DFT results

The neutral V_Cd defect (next to 4 S) in ordered CdS0.8Se0.2 [I-4] (30-atom cell) was studied in PBEsol (remark: doubtful), where its net μ_spin per cell equals 0.448 μ_B and its maximum atom-resolved spin moment equals 0.041 μ_B.
The (010) surface of Y2ScRh3 [Cmmm] (14.1 Å film) was studied in HISS, where its calculated band-gap energy equals 0.0 eV.
Within r2SCAN-L, the neutral V_W defect (next to 1 Mo and 7 W) in Mo3W4 [R3m] (28-atom cell) is found to have an average DOS within approximately ±0.4 eV of the Fermi level of 0.543 states/eV per atom.
Within mBEEF, a two-dimensional structure of MoNbSe4 [C2/m] (1 layer) is found to have a work function Φ of 5.8 eV.
MoNbSi2V [Cmmm] was studied in LDA (remark: doubtful: it includes the strain energy of another functional's geometry), where its ΔHf equals -0.5 eV/atom.
Within r²SCAN, the Sn_Al defect (2-fold site) in Al9BaMn2 [P6/mmm] (3.7% Sn) is found to have an average DOS within approximately ±0.4 eV of the Fermi level of 0.322 states/eV per atom, a spin polarization around the Fermi energy of -48.05 %, a net μ_spin per cell of 10.91 μ_B and a maximum atom-resolved spin moment of 2.110 μ_B.
Experiment gives SrZrO3 (Pnma) a volume of 13.79 Å³/atom (diffraction). tetragonal strontium zirconium trioxide was studied in MACE-MPA-0+D3(BJ) (machine-learned potential), where its atomic volume equals 14 A^3/atom.
Au3Ba2O6Sr [C2/m] was studied in r²SCAN, where its mass density equals 6.583 g cm⁻³, its average nearest-neighbor distance equals 2.088 Å, its a equals 7.128 Å, its b equals 12.34 Å, its unit-cell parameter c equals 6.471 Å and its conventional unit cell angle β equals 111.6 °.
Within PBEsol, CaMgO8W2 [I-4] (remark: doubtful: the cell and its end members may not have kept one structure) is found to have an enthalpy of mixing ΔH_mix from the I41/a end members CaWO4 and MgWO4 of 17.77 meV/atom.
The W_V defect in C3Ti5V [Cmmm] (1 in 4) was studied in r2SCAN+SOC, where its average DOS within approximately ±0.4 eV of the Fermi level equals 0.580 states/eV per atom.
Ru substituting for Ir in V6IrAl [Pm-3] (1 in 4) was studied in HSE06, where its ΔE_sub equals 1.0 eV.
Within SevenNet-l3i5 (machine-learned potential), the (11-20) face of lanthanum lutetium oxide (LaLuO3) [P63/mmc] (3.8 Å film) is found to have a specific surface energy of 0.9 J/m^2.
Within PBEsol, Al5Co2Hf [I4/mmm] is found to have an average DOS within approximately ±0.2 eV of the Fermi level of 0.460 states/eV per atom, a shear modulus (VRH average) of 95.58 GPa, a modulus of elasticity (Hill average) of 232.2 GPa, a stiffness matrix element C11 of 253.7 GPa, a stiffness matrix element C12 of 77.59 GPa and a stiffness matrix element C13 of 85.88 GPa.
Within PBEsol, the Ge_Nb defect in cubic BaNbO3 (1 in 8) (remark: doubtful) is found to have an average DOS within approximately ±0.4 eV of the Fermi level of 0.271 states/eV per atom.
Within PBEsol, the neutral V_Ni defect in Br5K2Ni [I4mm] (32-atom cell) is found to have a net μ_spin per cell of 2 μ_B and a maximum atom-resolved spin moment of 0.534 μ_B.
ordered Cd0.8Hg0.2Se [I-4m2] was studied in HSE06, where its calculated smallest direct gap equals 1.081 eV.
Within LDA, the (001) face of Pd3Se4Tl2 [Fmmm] (12.0 Å film) is found to have a calculated smallest direct gap of 0.510 eV.
Within r²SCAN, a (110)-cut slab of CrTe4Ti2 (about 7 Å thick (on the ordered crystal's own axes), with Se for the outermost Te) is found to have a magnetization M of 0.9 μB per atom.
Within rVV10, a sheet of CoCl3 [C2/m] (2 layers) is found to have an energy of cleavage of 0.3 J/m^2.
Within PBEsol, the (100) face of orthorhombic gadolinium nickelate (8.2 Å film) is found to have a magnetization M of 1.5 μB per atom.
Within PBEsol, Ca2O8V3 [C2/m] is found to have a magnetization M of 0.1 μB per atom.
TiCu2Al [Fm-3m] was studied in LDA, where its average DOS within approximately ±0.4 eV of the Fermi level equals 0.453 states/eV per atom.
Within HSE06, the (101) surface of La5Ag4Cu [P4/mmm] (10.8 Å film) (remark: doubtful: it includes the strain energy of another functional's geometry) is found to have a specific surface energy of 0.9 J/m^2.
Within r²SCAN, the Nb_W defect in HfO5W [Cc] (1 in 4) is found to have a net μ_spin per cell of 1 μ_B and a maximum atom-resolved spin moment of 0.601 μ_B.